Benchmark for CdC4N2H14Cl4 (P21/c)

Volume
- calculated, r2SCAN+D4: 10.81 Å³/atom
- calculated, r2SCAN+rVV10: 10.48 Å³/atom
- lab: 10.86 Å³/atom (293 K, diffraction)
- lab: 11.84 Å³/atom (293 K, diffraction)